Compound & Symmetry & Case & Functional & Remark & Result & experimental value \\
\hline
SrHfSb2S2 & P4mm & - & PBEsol & - & average volume per atom 23.6 Å³/atom & - \\
Li2CuMn3O8 & R-3m, No. 166 & - & PBE & doubtful & average volume per atom 10.0 Å³/atom & - \\
ordered W0.5Mo0.5N & Pmm2, No. 25 & -1% [100] uniaxial strain & PBEsol & - & mean carrier speed at the Fermi energy 5.524 10⁵ m/s & - \\
Co3Cu & I4/mmm, No. 139 & - & PBE & - & average volume per atom 11.2 Å³/atom & - \\
Be3ZnO4 & Amm2, No. 38 & +1.5% [010] uniaxial strain & PBE & - & unit-cell parameter a 2.791 Å; cell length b 6.896 Å; c 7.249 Å; calculated density 3.723 g/cm³; average nearest-neighbor distance 1.670 Å; distance from zinc to the closest atom in its first coordination shell 1.901 Å & - \\
CaGd4Pd2Zn & I4/mcm, No. 140 & - & PBE+U & - & ΔHf -0.48 eV/atom & - \\
titanium mononitride & - & - & LDA & - & average volume per atom 9.1 Å³/atom & volume = 9.51 Å³/atom (diffraction) \\
Cs2SnCl6 & Fm-3m & at 1 GPa & GLLB-SC & doubtful & harmonic mean of the directional hole effective masses 1.712 m0 & - \\
TiSiC2 & P3m1 & - & PBEsol & - & harmonic mean of the directional hole effective masses 1.561 m0; isotropic shear modulus μ (Hill approximation) 75.43 GPa; modulus of elasticity (Hill average) 199.8 GPa; second-order elastic constant C11 339.8 GPa; second-order elastic constant C12 119.6 GPa & - \\
TiIr3O8 & Cmmm, No. 65 & +1% [001] uniaxial strain & SevenNet-0 (machine-learned potential) & - & average volume per atom 11.0 Å³/atom & - \\
AgCu2Sn & Pmn21, No. 31 & biaxially strained by -0.5% in the (001) plane & PBE+rVV10L & - & DOS near EF (about ±0.2 eV) 0.284 states/eV per atom & - \\
Ba2AgSb & Fm-3m, No. 225 & +1% (110) biaxial strain, out-of-plane dimension fixed & PBE & - & strain energy Es 1.367 meV/atom; avg. in-plane stress (+ = tension) 0.651 GPa & - \\